Calculated properties

MgLu2CoO6 (R-3) by PBEsol+U (remark: doubtful: the run may have ended in a false, metastable or unconverged electronic or spin state) => magnetic moment 0.30 μ_B/atom
MnFe2Pd3 (P4/mmm) by PBEsol+SOC (remark: not the ground state) => magnetic moment 1.77 μ_B/atom
K2TiRuF6 (Fm-3m) by r2SCAN+D3(BJ)-ATM (remark: doubtful) => magnetic moment 0.20 μ_B/atom
CaFe2Si2 (I4/mmm) by LDA => magnetic moment 0.53 μ_B/atom
Nb3CrC4 (Pm-3m), -1% biaxial strain in the (001) plane by HSE06 => magnetic moment 0.29 μ_B/atom
MnCo4Ga3 (R-3m), -3.6% biaxial strain in the (0001) plane by LDA => magnetic moment 0.54 μ_B/atom
TiTe2 (I4/mmm) by HSE06 => magnetic moment 0.44 μ_B/atom
MnPd5 (P-62m), +6.75% shear strain between [1-100] and [11-20] by r2SCAN (remark: not the ground state) => magnetic moment 0.94 μ_B/atom
PtCo2Cu3 (P-6m2) by PBEsol+SOC => magnetic moment 0.57 μ_B/atom
PrIrPt (Imma), -1% uniaxial strain along [100] by MVS => magnetic moment 0.75 μ_B/atom
FePtNi (I4mm), +2.4% biaxial strain in the (110) plane by HSE06 (remark: doubtful: it relaxed to a cell whose proportions differ from the given one's by over 8%) => magnetic moment 1.56 μ_B/atom
Sr3Co2O6 (I4/mmm) by r2SCAN => magnetic moment 0.58 μ_B/atom; vs experimental value: Sr3Co2O6 (R-3c): saturation moment per atom = 0.4091 μB (powder, in a saturating field, SQUID magnetometry)